Computed values

| compound | symmetry | system | functional | remark | highest zone-center phonon [cm⁻¹] | experiment |
|---|---|---|---|---|---|---|
| Cu<sub>3</sub>Ni<sub>2</sub>Zr | P6/mmm, hexagonal | - | HSE03 | without LO-TO splitting | 353 | - |
| PdRuTi<sub>4</sub> | P4/mmm, tetragonal | -3% biaxial strain parallel to (001), zero out-of-plane strain | PET-MAD-S 1.6 (machine-learned potential) | without LO-TO splitting | 338 | - |
| Cs<sub>2</sub>NbO<sub>6</sub>Ta | R3m, rhombohedral | - | DFT (PBEsol) | without LO-TO splitting | 824 | - |
| Co<sub>2</sub>NbRu | P4/mmm, tetragonal | - | r2SCAN meta-GGA | without LO-TO splitting | 236 | - |
| As<sub>2</sub>Ga<sub>4</sub>InSb<sub>3</sub> | R3m, rhombohedral | -0.75% [0001] uniaxial strain | DFT (PBEsol) | without LO-TO splitting | 252 | - |
| H<sub>4</sub>KPd<sub>2</sub>Rb<sub>3</sub> | Amm2, orthorhombic | -2.4% [010] uniaxial strain | DFT (PBEsol) | without LO-TO splitting | 1695 | - |
| ordered CdS<sub>0.25</sub>Se<sub>0.75</sub> | R3m, rhombohedral | (0001) in-plane biaxial strain of +2% | DFT-LDA | without LO-TO splitting | 275 | - |
| Sc2TiRh3 | Cmmm | - | MACE-MPA-0 (machine-learned potential) | without LO-TO splitting | 231 | - |
| Sb<sub>2</sub>TiW<sub>5</sub> | P-4m2, tetragonal | - | DFT (PBEsol) | without LO-TO splitting | 320 | - |
| Rb2Ag2SeTe | P-6m2 | -3% biaxial strain in the (10-10) plane, other dimensions held | DFT-LDA | without LO-TO splitting | 201 | - |
| Cu2Sb-type manganese aluminum germanide | P4/nmm, tetragonal | (110) in-plane biaxial strain of -2% | MACE-MPA-0 (machine-learned potential) | without LO-TO splitting | 322 | - |
| CsInTe2 | I-4m2 | - | WC | without LO-TO splitting | 184 | - |
| Al<sub>3</sub>As<sub>4</sub>In<sub>2</sub>P | I-4m2, tetragonal | sheared by +2.4% between the [001] and [100] axes | r2SCAN meta-GGA | without LO-TO splitting | 412 | - |
| RbAuC2 | P4/mmm | -4.5% uniaxial strain along [001], other dimensions held | DFT (PBEsol) | without LO-TO splitting | 2174 | unstrained RbAuC2 (P4/mmm): highest zone-centre phonon 1991 cm⁻¹ (powder, Raman) |
| NiRhY | P-6m2, hexagonal | - | BEEF-vdW | without LO-TO splitting | 286 | - |
| Se<sub>2</sub>Te | C2/m, monoclinic | uniaxial [001] strain of +2%, laterally clamped | optB88-vdW | without LO-TO splitting | 176 | - |
| MoPt2-type Ni<sub>2</sub>V | - | (010) in-plane biaxial strain of -0.8% | DFT (PBEsol) | without LO-TO splitting | 281 | - |
| barium metatantalate (BaTa<sub>2</sub>O<sub>6</sub>) | Pbam, orthorhombic | - | HISS | without LO-TO splitting | 875 | - |
| Hf<sub>2</sub>NiZr | P4/mmm, tetragonal | - | SevenNet-0 (machine-learned potential) | without LO-TO splitting | 110 | - |
| ordered PtSe<sub>1.2</sub>Te<sub>0.8</sub> | P3m1, trigonal | +2.25% [11-20] uniaxial strain | rVV10 | without LO-TO splitting | 189 | - |
| AgI<sub>6</sub>InNaY | R3, rhombohedral | - | HSE06 hybrid DFT | without LO-TO splitting | 158 | - |
| Ba<sub>2</sub>MnO<sub>6</sub>Te | Fm-3m, cubic | (001) in-plane biaxial strain of +0.75% | HSE06 hybrid DFT | not the ground state; without LO-TO splitting | 711 | - |
| Ga<sub>2</sub>SSi | I-42d, tetragonal | +1% [100] uniaxial strain | r2SCAN meta-GGA | without LO-TO splitting | 410 | - |
| wolframite-type scandium orthotantalate | - | +2% [100] uniaxial strain | r2SCAN meta-GGA | without LO-TO splitting | 823 | - |
| ordered BeSe<sub>0.25</sub>Te<sub>0.75</sub> | P-4m2, tetragonal | - | DFT (PBEsol) | without LO-TO splitting | 556 | - |
| Ge<sub>2</sub>HfSi<sub>2</sub>Ti | C2, monoclinic | - | DFT (PBEsol) | without LO-TO splitting | 368 | - |
| Ru<sub>4</sub>Sc<sub>3</sub>W | P4/mmm, tetragonal | - | HSE06 hybrid DFT | without LO-TO splitting | 319 | - |
| B<sub>2</sub>LuO<sub>6</sub>Sc | R-3, rhombohedral | -0.5% [0001] uniaxial strain | HSE06 hybrid DFT | without LO-TO splitting | 1266 | - |
| Cs<sub>2</sub>Na<sub>2</sub>SeTe | P4mm, tetragonal | - | r2SCAN meta-GGA | without LO-TO splitting | 180 | - |
| Ru<sub>3</sub>Ti<sub>5</sub> | P4/mmm, tetragonal | - | HSE06 hybrid DFT | without LO-TO splitting | 362 | - |
| TiCuB | Cmcm | -2.25% biaxial strain in the (001) plane, other dimensions held | DFT (PBEsol) | without LO-TO splitting | 884 | - |
| Al<sub>2</sub>Se<sub>2</sub>Te | Immm, orthorhombic | - | DFT (PBEsol) | without LO-TO splitting | 320 | - |